FeB-type HfSi (Pnma), +2.4% biaxial strain in the (100) plane by PET-OMat-S (machine-learned potential) → ΔE vs. the undeformed cell 16.02 meV atom⁻¹, average of the two in-plane principal stresses (tension taken as positive) 6.150 GPa
InTaC<sub>2</sub> (P6<sub>3</sub>mc, hexagonal) by PBE (remark: without LO-TO splitting) → highest optical phonon frequency at Γ 849 cm⁻¹
Sc2Se2Te, sheet by HSEsol → theoretical energy band gap 1.71 eV
SrMgSeTe (R3m, rhombohedral) by revPBE+D3(BJ) → bulk modulus K 49 GPa
MgGdCo<sub>4</sub> (F-43m, cubic) by PET-OMat-S (machine-learned potential) (remark: not the ground state) → longitudinal wave speed c<sub>L</sub> in a polycrystal 4.316 km s⁻¹, shear sound speed (polycrystalline) 2.033 km s⁻¹, θ<sub>D</sub>^el 279.6 K
K<sub>2</sub>Sn<sub>2</sub>Se<sub>5</sub> (C2/c, monoclinic), at 3 GPa by PBEsol → hole effective mass (harmonic mean over directions) 0.859 m0
Ba2ZrTiO6 (P4/mmm), +2% biaxial strain in the (001) plane by PW91 → effective mass of electrons 0.65 m0
NiZr (Pm-3m, cubic) by PBE → average volume per atom 16.5 Å3/atom [observed: NiZr (Cmcm): volume = 16.65 Å³/atom (diffraction)]
hexagonal-diamond Ge by LDA → average volume per atom 21.8 Å3/atom [observed: Ge (Fd-3m): volume = 22.63 Å³/atom (298 K, diffraction)]
4H-SiC, -3% uniaxial strain along [0001] by MEAM (force field) → average volume per atom 10.1 Å3/atom [observed: unstrained SiC (R3m): volume = 10.35 Å³/atom (diffraction)]
SiSn (R-3m, rhombohedral) by revPBE → density of states within about 0.2 eV of the Fermi energy 0.218 states/eV per atom
InGa<sub>2</sub>AlO<sub>6</sub> (R3, rhombohedral), +1% biaxial strain in the (0001) plane by PBEsol → theoretical lowest direct bandgap 2.271 eV